Computed values

DFT (PBEsol) run on Al8PAs3Sb4 (space group C2), +1.5% uniaxial strain along [010] finished: volume = 25.7 Å³ per atom
SevenNet-0+D3(BJ) (machine-learned potential) run on tetragonal Rb2KNbO4 (space group I-42m, No. 121) finished: bulk modulus = 31 GPa
SOGGA run on Na2Sn3GeTe6 (space group C2/m), on the lattice of Ag2Sn3GeTe6 finished: density of states within about 0.4 eV of the Fermi level = 0.376 states/eV per atom
rev-vdW-DF2 run on NbW3Se6Te2 (space group P3m1) finished: density of states within about 0.4 eV of the Fermi level = 0.284 states/eV per atom
vdW-DF-C09 run on TiNb4C4 (space group I4/m), +2% uniaxial strain along [110] finished: density of states within about 0.2 eV of the Fermi level = 0.490 states/eV per atom
MACE-MPA-0 (machine-learned potential) run on monoclinic Sc4SnPTe2 (space group P2/m, No. 10) finished: shear modulus (Hill average) = 38.83 GPa, Young's modulus (Hill average) = 97.10 GPa, Poisson's ratio (Hill average) = 0.250, longitudinal speed of sound in a polycrystal = 4.798 km/s, transverse speed of sound in a polycrystal = 2.769 km/s, elastic Debye temperature = 317.5 K
r2SCAN meta-GGA run on monoclinic MgZnO2 (space group Cm, No. 8), under biaxial strain of +1.6% in the (001) plane finished: longest distance from Zn to its first shell of neighbours = 2.006 Å, strain normal to the (001) plane = -1.770 %
DSH run on trigonal Ca2H3Br (space group P-3m1, No. 164), +1.6% strain applied along the [0001] axis finished: calculated smallest direct gap = 3.524 eV
MACE-MPA-0 (machine-learned potential) run on monoclinic CrSi (space group P21/c, No. 14), -1% strain applied along the [100] axis finished: energy relative to the unstrained cell = 0.806 meV/atom, uniaxial stress, positive in tension = -2.056 GPa
DFT (PBEsol) run on NiAg8 (space group I4/mmm), +6.75% shear strain between [001] and [100] finished: reflectance at 589 nm = 81.55 %, refractive index at 589 nm = 0.969, extinction coefficient at 589 nm = 4.139, extinction coefficient at 193 nm = 1.402
HSE06 hybrid DFT run on tetragonal SnZn4Se5 (space group I4/mmm, No. 139) (remark: doubtful: it includes the strain energy of another functional's geometry) finished: energy of formation = -0.47 eV per atom
HSE06 hybrid DFT run on chalcopyrite ZnGeAs2 (space group I-42d), at 0.5 GPa finished: volume = 22.6 Å³ per atom [experiment: ZnGeAs2 (I-42d) at ambient pressure: volume 22.40 Å³/atom (diffraction)]